GaScSb2SeTe5 (space group Pm)
functional: r²SCAN
remark: doubtful: it includes the strain energy of another functional's geometry
energy of mixing from GaSb3SeTe5 and GaSc3SeTe5 in the Pm structure: -1.945 meV/atom

CoFe (space group R-3m), Zn substituting for Fe, 1 in 16
functional: PET-OMat-S (machine-learned potential)
substitution energy: -0.2 eV

ferroelectric LiTaO₃ (space group R3c)
functional: r²SCAN
remark: doubtful: it includes the strain energy of another functional's geometry
energy of formation: -2.9 eV per atom
observed: formation enthalpy = -1419.2 kJ/mol (hexagonal, 298 K)

LiTiO2 (space group I41/amd), neutral C interstitial, 32-atom cell
functional: GGA-PBE
largest shift of a host atom: 0.892 Å

InB₃N₂P₂ (space group Cm)
functional: GGA-PBE
remark: doubtful: it includes the strain energy of another functional's geometry
energy of formation: -0.1 eV per atom

(100) ordered Ga₀.₅Al₀.₅P surface (space group P4̄m2), slab thickness = 13.6 Å
functional: GGA-PBEsol
electron affinity: 4.6 eV

In₃Sr (space group P6₃/mmc)
functional: GGA-PBEsol
theoretical band gap: 0.0 eV

GaAl₅Sb₆ (space group P3m1), Zn incorporated on the Al sublattice (site 1 of 5), on 1 of 15 sublattice sites
functional: LDA
remark: doubtful
substitution energy: 0.5 eV

(110) InP surface, slab thickness = 22.8 Å
functional: GGA-PBEsol
ionization potential: 5.2 eV
observed: ionisation energy = 5.69 eV ((110) face, photothreshold)

GeSiO4 (space group P21), (001) surface, 14.1 Å film
functional: PW91
remark: doubtful: it includes the strain energy of another functional's geometry
surface energy: 1.5 J/m²

ordered MoS₀.₅Se₁.₅ (space group P6̄m2), Sb incorporated on the Mo sublattice (site 1 of 3), on 1 of 12 sublattice sites
functional: PBE+rVV10L
theoretical gap between filled and empty levels: 0.000 eV

CaSi₂, (112̄0) thin film, thickness of about 12 Å, with substitution of the outermost Ca by Sr
functional: GGA-PBEsol
work function: 3.5 eV

NbMoSe2S2 (space group P3m1), neutral Mo-on-Nb antisite, 24-atom cell
functional: GGA-PBE
remark: doubtful
density of states within about 0.4 eV of the Fermi level: 0.319 states/eV per atom

wurtzite CdTe, neutral antisite Te on the Cd sublattice, supercell size: 36 atoms
functional: HSE06
remark: doubtful
theoretical widest gap near the Fermi level: 1.339 eV
observed: CdTe (P63mc): band gap = 1.47 eV (film, UV-Vis absorption)

(001) ScNbO₄ surface (space group I4₁/a), slab thickness = 5.3 Å
functional: GGA-PBE
mean distance to the nearest neighbour: 1.915 Å
distance between the film's outermost nuclei: 4.429 Å
shortest distance between two atoms: 1.861 Å

ordered Hf₀.₂₅Zr₀.₂₅Ti₀.₅O₂ (space group Pm), neutral Ti monovacancy (site 1 of 2), supercell size: 24 atoms
functional: HSE06
theoretical gap between filled and empty levels: 1.985 eV
net spin moment of the cell: 2 μB
largest spin moment on one atom: 0.902 μB

(001) Ag surface, slab thickness = 4.1 Å
functional: PET-OMAD-S (machine-learned potential)
surface energy: 1.2 J/m²
observed: Ag (Fm-3m): mean surface energy = 1.12 J/m² (solid at melting point)

TiTaCN (space group R3m), P substituting for N, 25% P
functional: GGA-PBEsol
density of states within about 0.4 eV of the Fermi level: 0.326 states/eV per atom

W2SSe3 (space group P2/m), sheet, 1 layer
functional: PBE+D3(BJ)
remark: doubtful
ionization potential: 5.0 eV

B₂SbAs (space group P4̄m2)
functional: GGA-PBEsol
remark: doubtful: it includes the strain energy of another functional's geometry
energy of mixing from BAs and BSb in the F-43m structure: 61.49 meV/atom

CsAg₄Se₃ (space group P4/mmm)
functional: vdW-DF-C09
density of states within about 0.4 eV of the Fermi level: 0.383 states/eV per atom

(101̄0) Pb₃SeTe₂ surface (space group P3̄m1), slab thickness = 3.9 Å
functional: GGA-PBE
theoretical smallest direct gap: 0.359 eV

Heusler LiAg2In (space group Fm-3m), neutral In vacancy, 32-atom cell
functional: GGA-PBE
density of states within about 0.4 eV of the Fermi level: 0.291 states/eV per atom

CuAlPBr (space group R3m), ultrathin sheet, 2-layer slab
functional: rev-vdW-DF2
mean distance to the nearest neighbour: 2.368 Å
height between the outermost atoms: 10.65 Å
mean spacing of the layers: 6.780 Å